Simulation summary

| Formula | Space group | System | measured | Method | Remark | E_form [eV/atom] |
|---|---|---|---|---|---|---|
| rhombohedral CrMoCSi | R3m, no. 160 | - | - | SevenNet-l3i5 (machine-learned potential) | - | -0.16 |
| orthorhombic LaAu | Cmcm, no. 63 | - | - | PET-OMat-S (machine-learned potential) | - | -0.85 |
| hexagonal BaC₂ | P6/mmm, no. 191 | - | BaC2 (I4/mmm): formation enthalpy = -17.7 kcal/mol (298 K) | DFT (PBEsol) | - | 1.23 |
| tetragonal TiTaCr₂C₂ | P4mm, no. 99 | - | - | DFT (r2SCAN) | doubtful: it includes the strain energy of another functional's geometry | -0.50 |
| monoclinic Ta₂Nb₄C₃ | C2/m, no. 12 | C2/m order with 39% unlike pairs | - | DFT (PBE) | - | -0.58 |
| Sn2GeSiO8 | I-4 | - | - | DFT (PBE) | doubtful: it includes the strain energy of another functional's geometry | -1.72 |
| GeBi2STe3 | R3m | - | - | r2SCAN+rVV10 | doubtful: it includes the strain energy of another functional's geometry | -0.22 |
| hexagonal MgGa₂SiO₆ | P6̄m2, no. 187 | - | - | MACE-MPA-0+D3(BJ) (machine-learned potential) | - | -2.20 |
| rhombohedral LiSbO₂ | R3̄m, no. 166 | - | - | PBE+D3(BJ) | - | -1.26 |
| orthorhombic ordered Sn₀.₁Ge₀.₉ | Imm2, no. 44 | - | - | DFT-LDA | - | 0.02 |
| ScInO2Se | P2/m | - | - | DFT (PBEsol) | - | -1.73 |
| trigonal NiCuMg | P3m1, no. 156 | - | - | SevenNet-0 (machine-learned potential) | - | 0.07 |
| tetragonal Cs₃ZnCl₅ | I4/mcm, no. 140 | - | - | PET-OMat-S (machine-learned potential) | - | -1.93 |
| tetragonal PdNiIn | P4/nmm, no. 129 | - | - | SevenNet-0 (machine-learned potential) | - | -0.20 |
| LaTiO3 | P3m1 | - | - | DFT (PBEsol) | - | -2.98 |
| berlinite AlPO₄ | - | - | formation enthalpy = -1734 kJ/mol (298.15 K, HF solution calorimetry of Juza et al.) | DFT (r2SCAN) | doubtful: it includes the strain energy of another functional's geometry | -2.85 |
| trigonal La₂YLuO₆ | P3m1, no. 156 | P3m1 order with 10% unlike pairs | - | BLYP | doubtful: it includes the strain energy of another functional's geometry | -3.61 |
| monoclinic Zr₂TaCo₃ | Cm, no. 8 | - | - | DFT (r2SCAN) | doubtful: it includes the strain energy of another functional's geometry | -0.05 |
| rhombohedral HfSi₅N₈ | R3̄m, no. 166 | - | - | DFT (PBEsol) | doubtful: it includes the strain energy of another functional's geometry | -1.06 |
| Ba2TiSnO6 | Pmm2 | - | - | DFT (PBE) | - | -2.60 |
| SnI2 | R-3m | - | SnI2 (C2/m): formation enthalpy = -144 kJ/mol (at 298 K, from heats of solution) | PET-OMat-S (machine-learned potential) | doubtful: it includes the strain energy of another functional's geometry | -0.65 |
| hexagonal CoPdGe | P6̄2m, no. 189 | - | - | DFT-LDA | doubtful: it includes the strain energy of another functional's geometry | -0.28 |
| SnGeTe2 | Cm | - | - | DFT-LDA | - | -0.18 |
| trigonal BiSbTe | P3m1, no. 156 | - | - | PBE+D3(BJ) | - | -0.09 |
| Ga5Al5C6As2 | P3m1 | - | - | DFT (PBEsol) | - | 0.24 |
| SnSi2C3 | P63mc | - | - | DFT (PBEsol) | - | 0.22 |
| hexagonal Mg₂EuCu₉ | P6₃/mmc, no. 194 | - | - | PBE+U | - | -0.12 |
| TaNbCo6 | P-6m2 | - | - | MACE-MPA-0 (machine-learned potential) | - | -0.19 |
| 14H-SiC | - | - | SiC (cubic, beta, F-43m): formation enthalpy = -65.3 kJ/mol (298.15 K) | DFT (PBEsol) | - | -0.27 |
| tetragonal GeZrO₃ | P4mm, no. 99 | - | - | DFT (r2SCAN) | - | -2.38 |
| cubic AuInCr₄S₈ | F4̄3m, no. 216 | spins ferromagnetic | - | DFT (r2SCAN) | doubtful: it includes the strain energy of another functional's geometry | -0.93 |
| rhombohedral Ni₃Cu₃Sn₂ | R3m, no. 160 | - | - | DFT (PBE) | - | -0.05 |